K2RuOsO6 (Fm-3m)
functional: DFT-r2SCAN
V/N: 11.7 Å³/atom

orthorhombic Li₁₂O₇ (Cmmm, no. 65)
functional: DFT-r2SCAN
V/N: 8.4 Å³/atom

monoclinic Nb₃Cs₂Cl₉ (C2/m, no. 12)
functional: r²SCAN+rVV10
V/N: 27.8 Å³/atom

rhombohedral AuLuO₂ (R3̄m, no. 166)
functional: DFT-r2SCAN
V/N: 15.8 Å³/atom

tetragonal ordered ScIn₀.₇₅Ga₀.₂₅ (I4/mmm, no. 139)
functional: DFT-PBE
V/N: 21.8 Å³/atom

cubic Ni₆Mg₂B (Fm3̄m, no. 225)
functional: DFT-PBE
V/N: 11.6 Å³/atom

monoclinic V₃MgCu₄KO₁₃ (P2₁/m, no. 11)
functional: DFT-r2SCAN
V/N: 12.0 Å³/atom
experiment: volume = 12.12 Å³/atom (diffraction)

orthorhombic PtTi (Cmcm, no. 63)
functional: DFT-PBE
V/N: 16.1 Å³/atom
experiment: PtTi (Pm-3m): volume = 16.26 Å³/atom (diffraction)

Li2BaF4 (P4/nbm)
functional: DFT-r2SCAN
V/N: 14.6 Å³/atom

monoclinic Pd₂LiF₆ (C2/c, no. 15)
functional: DFT-r2SCAN
V/N: 12.0 Å³/atom

hexagonal Ga₂CaP₂ (P6₃/mmc, no. 194)
functional: DFT-HSE06
V/N: 21.1 Å³/atom

YPd (Cmcm)
functional: DFT-r2SCAN
V/N: 22.3 Å³/atom

monoclinic AlZn₂Li₅ (P2₁/m, no. 11)
functional: DFT-PBE
V/N: 15.7 Å³/atom

Ba2Co4Ge3As (Amm2)
functional: DFT-r2SCAN
V/N: 20.3 Å³/atom

orthorhombic NaSbO₄H₂ (P2₁2₁2, no. 18)
functional: r²SCAN+rVV10
V/N: 9.8 Å³/atom

IrBeGe (Pnma)
functional: DFT-r2SCAN
V/N: 12.9 Å³/atom

orthorhombic ScTbSeS₂ (Cmcm, no. 63)
functional: DFT-r2SCAN
V/N: 21.9 Å³/atom

monoclinic KCdAu₃C₆N₆ (C2, no. 5)
functional: DFT-r2SCAN
V/N: 19.8 Å³/atom
experiment: KCdAu3C6N6 (P312): volume = 19.53 Å³/atom (205 K, diffraction)

monoclinic BaTeO₃ (P2₁/m, no. 11)
functional: PBE0
V/N: 18.8 Å³/atom
experiment: volume = 18.76 Å³/atom (diffraction)

monoclinic AuTlPSe₃ (C2/m, no. 12)
functional: DFT-PBE
V/N: 28.3 Å³/atom
experiment: volume = 25.81 Å³/atom (175 K, diffraction)

cubic SmS (Fm3̄m, no. 225), no spin
functional: DFT-PBE
V/N: 22.7 Å³/atom
experiment: SmS (Fm-3m): volume = 23.15 Å³/atom (diffraction)

ScPtAs (Pnma)
functional: DFT-PBE
V/N: 17.4 Å³/atom

tetragonal TiLaBaKO₅ (P4/n, no. 85)
functional: DFT-r2SCAN
V/N: 16.1 Å³/atom

orthorhombic HgAgNa₂F₇ (Imma, no. 74)
functional: DFT-r2SCAN
V/N: 14.4 Å³/atom

hexagonal Ta₂SrO₆ (P6₃/mcm, no. 193)
functional: DFT-r2SCAN
V/N: 14.5 Å³/atom
experiment: Ta2SrO6 (Pnma): volume = 13.12 Å³/atom (diffraction)

monoclinic ScLi₃Br₆ (C2/m, no. 12)
functional: DFT-r2SCAN
V/N: 25.1 Å³/atom

monoclinic Pb₃Rb₂O₇ (P2/m, no. 10)
functional: r²SCAN+rVV10
V/N: 18.1 Å³/atom

TlMnCrF6 (F-43m)
functional: DFT-PBE
V/N: 15.3 Å³/atom

CsCdSb (Cmcm)
functional: r²SCAN+rVV10
V/N: 36.3 Å³/atom

VBr3 (R-3c)
functional: r²SCAN+U+rVV10
V/N: 25.2 Å³/atom

cubic AlAu₄ (Im3̄m, no. 229)
functional: DFT-r2SCAN
V/N: 19.7 Å³/atom
experiment: AlAu4 (P213): volume = 16.59 Å³/atom (diffraction)

cubic TaAgF₆ (Fm3̄m, no. 225)
functional: DFT-r2SCAN
V/N: 20.6 Å³/atom
experiment: TaAgF6 (P42/mcm): volume = 14.98 Å³/atom (diffraction)